crystal; space group; case; functional; result; observed
Li2AuGe; #216; -0.8% uniaxial strain along [001]; PET-OMAD-S (machine-learned potential); mean atomic volume 14.5 Å³/atom; unstrained Li2AuGe (F-43m): volume = 14.68 Å³/atom (diffraction)
ordered Sn0.5Ge0.5Se; -; 2D sheet; DFT-LDA; calculated minimum vertical band gap 0.839 eV; -